* beta-PtO2 (space group #58), ε_biax = +2.4% in the (001) plane: GW (G0W0@PBEsol) calculated band gap 1.00 eV [experimental value: PtO2 (P-3m1): band gap 1.8 eV (nanostructure, quoted from Jin et al.)]